Calculated properties

## Pd (palladium) [Fm-3m, cubic], -1.6% uniaxial deformation along [111]
r2SCAN meta-GGA results
length of lattice vector a: 3.903 Å
density: 11.89 g/cm3
mean nearest-neighbour distance: 2.740 Å
shortest Pd–neighbor distance in the first coordination shell: 2.740 Å
longest Pd bond length in the first coordination shell: 2.780 Å
average strain perpendicular to the loading direction: 0.584 %
experiment: unstrained Pd (Fm-3m): density = 12 g/cm³ (near STP); unstrained Pd (fcc, Fm-3m): a = 3.882 Å (293 K)

## P [Amm2]
r2SCAN+D3(BJ) results
length of lattice vector a: 3.241 Å
unit-cell edge length b: 9.938 Å
c: 7.850 Å
density: 2.441 g/cm3
mean nearest-neighbour distance: 2.168 Å
shortest P–neighbor distance in the first coordination shell: 2.133 Å
experiment: P (molecular P4): density = 1.82 g/cm³

## CaPdGa2Sn [Fmm2, orthorhombic]
r2SCAN meta-GGA results
remark: doubtful: the k-mesh, or the interpolation on it, may be too coarse
length of lattice vector a: 5.940 Å
unit-cell edge length b: 5.980 Å

## MoMnIrSi [Imm2, orthorhombic]
r2SCAN meta-GGA results
remark: doubtful
length of lattice vector a: 4.233 Å
unit-cell edge length b: 4.233 Å
c: 5.987 Å
density: 11.49 g/cm3
mean nearest-neighbour distance: 2.592 Å
avg. distance from Si to its 8 NNs: 2.592 Å

## CdSiF6 [Fm-3m, cubic], at 16 GPa
r2SCAN meta-GGA results
length of lattice vector a: 7.472 Å
density: 4.051 g/cm3
mean nearest-neighbour distance: 1.703 Å
average of the 6 shortest interatomic distances from the Si site: 1.648 Å

## Co2Si [P-62m]
r2SCAN meta-GGA results
length of lattice vector a: 5.773 Å
c: 3.448 Å
density: 7.306 g/cm3
mean nearest-neighbour distance: 2.259 Å
experiment: Co2Si (Pnma): density = 7.28 g/cm³ (273 K)

## Li2TlGaTe4 [I-4, tetragonal], +1% uniaxial deformation along [001]
r2SCAN meta-GGA results
length of lattice vector a: 6.414 Å
c: 12.56 Å
density: 5.129 g/cm3
mean nearest-neighbour distance: 2.697 Å
shortest Te–neighbor distance in the first coordination shell: 2.632 Å
longest Te bond length in the first coordination shell: 2.880 Å

## TaVNi6 [Cmmm, orthorhombic]
r2SCAN meta-GGA results
length of lattice vector a: 5.020 Å
unit-cell edge length b: 7.262 Å
c: 5.028 Å
density: 10.58 g/cm3
mean nearest-neighbour distance: 2.477 Å
shortest V–neighbor distance in the first coordination shell: 2.510 Å

## rutile titania
r2SCAN meta-GGA results
length of lattice vector a: 4.597 Å
c: 2.954 Å
density: 4.250 g/cm3
mean nearest-neighbour distance: 1.948 Å
avg. distance from Ti to its 6 NNs: 1.959 Å
experiment: a = 4.593, c = 2.961 Å (rutile), density = 4.25 g/cm³ (rutile, from X-ray cell)

## BiSbTe3 [P21/m]
DFT (PBEsol) results
length of lattice vector a: 7.372 Å
unit-cell edge length b: 4.278 Å
c: 11.17 Å
density: 6.845 g/cm3
mean nearest-neighbour distance: 3.019 Å
β (conventional cell): 100.7 °

## Ag3Al [Imm2, orthorhombic]
DFT (PBEsol) results
length of lattice vector a: 2.951 Å
unit-cell edge length b: 9.208 Å
c: 4.781 Å
density: 8.962 g/cm3
mean nearest-neighbour distance: 2.734 Å
experiment: Ag3Al (Mn type (cP20), P4332): density = 8.7 g/cm³

## fcc Ir [Fm-3m], -0.8% biaxial strain in the (111) plane
r2SCAN meta-GGA results
length of lattice vector a: 3.831 Å
density: 22.72 g/cm3
mean nearest-neighbour distance: 2.697 Å
shortest Ir–neighbor distance in the first coordination shell: 2.697 Å
longest Ir bond length in the first coordination shell: 2.720 Å
lattice strain perpendicular to the (111) planes: 0.450 %
experiment: unstrained Ir (Fm-3m): a = 3.83 Å; unstrained Ir (fcc, Fm-3m): density = 22.42 g/cm³ (293 K)

## LiNbO3-type zinc metatitanate, +0.8% uniaxial deformation along [1-100]
r2SCAN meta-GGA results
length of lattice vector a: 5.109 Å
c: 13.72 Å
density: 5.208 g/cm3
mean nearest-neighbour distance: 1.888 Å
shortest O–neighbor distance in the first coordination shell: 1.855 Å
longest O bond length in the first coordination shell: 2.251 Å
experiment: unstrained ZnTiO3 (R3c): a = 5.095, c = 13.718 Å (powder X-ray diffraction); unstrained ZnTiO3 (R-3): density = 5.12 g/cm³ (298 K)

## alpha-silicon nitride
r2SCAN meta-GGA results
length of lattice vector a: 7.752 Å
c: 5.619 Å
density: 3.186 g/cm3
mean nearest-neighbour distance: 1.727 Å
shortest N–neighbor distance in the first coordination shell: 1.720 Å
longest N bond length in the first coordination shell: 1.749 Å
experiment: a = 7.753, c = 5.618 Å (α, X-ray diffraction), density = 3.18 g/cm³ (α, x-ray diffraction)

## chalcopyrite ZnSiP2 [I-42d], +1.5% biaxial strain in the (001) plane
r2SCAN meta-GGA results
length of lattice vector a: 5.454 Å
c: 10.31 Å
density: 3.366 g/cm3
mean nearest-neighbour distance: 2.291 Å
shortest Zn–neighbor distance in the first coordination shell: 2.380 Å
longest Zn bond length in the first coordination shell: 2.380 Å
experiment: unstrained ZnSiP2 (I-42d): a = 5.4, c = 10.44 Å, density = 3.39 g/cm³ (X-ray)

## ordered GaP0.75As0.25 [P3m1, trigonal]
r2SCAN meta-GGA results
length of lattice vector a: 3.879 Å
c: 12.80 Å
density: 4.447 g/cm3
mean nearest-neighbour distance: 2.375 Å

## ScGa2N3 [Cmc21]
r2SCAN meta-GGA results
length of lattice vector a: 3.286 Å
unit-cell edge length b: 17.33 Å
c: 5.171 Å
density: 5.107 g/cm3
mean nearest-neighbour distance: 1.971 Å

## LaPtSbO6 [P312, trigonal], biaxially strained by +1.6% in the (0001) plane
r2SCAN meta-GGA results
length of lattice vector a: 5.358 Å
c: 5.109 Å
density: 7.213 g/cm3
mean nearest-neighbour distance: 2.060 Å
shortest O–neighbor distance in the first coordination shell: 2.009 Å
longest O bond length in the first coordination shell: 2.027 Å

## VNi2Al3 [P4/mmm, tetragonal]
r2SCAN meta-GGA results
length of lattice vector a: 2.779 Å
c: 9.725 Å
density: 5.510 g/cm3
mean nearest-neighbour distance: 2.507 Å
avg. distance from Al to its 13 NNs: 2.655 Å

## PtSO4 (platinum(II) sulfate) [I-4, tetragonal]
r2SCAN meta-GGA results
length of lattice vector a: 6.001 Å
c: 4.067 Å
density: 6.600 g/cm3
mean nearest-neighbour distance: 1.573 Å

## MnRuP4 [P2/m, monoclinic]
r2SCAN meta-GGA results
length of lattice vector a: 5.079 Å
unit-cell edge length b: 2.826 Å
c: 5.854 Å
density: 5.531 g/cm3
mean nearest-neighbour distance: 2.277 Å
β (conventional cell): 90.45 °

## Ge2S3 [R-3], +2% uniaxial strain along [0001]
r2SCAN+rVV10 results
length of lattice vector a: 6.075 Å
c: 20.25 Å
density: 3.717 g/cm3
mean nearest-neighbour distance: 2.401 Å
shortest S–neighbor distance in the first coordination shell: 2.392 Å
longest S bond length in the first coordination shell: 2.435 Å

## Sr2TaNbO7 [Cm, monoclinic]
r2SCAN meta-GGA results
length of lattice vector a: 6.897 Å
unit-cell edge length b: 10.31 Å
c: 5.639 Å
density: 4.751 g/cm3
mean nearest-neighbour distance: 1.965 Å
β (conventional cell): 102.1 °

## GeC (germanium carbide) [R-3m, rhombohedral]
r2SCAN meta-GGA results
length of lattice vector a: 3.228 Å
c: 16.40 Å
density: 5.698 g/cm3
mean nearest-neighbour distance: 1.786 Å
shortest Ge–neighbor distance in the first coordination shell: 1.997 Å
longest Ge bond length in the first coordination shell: 1.997 Å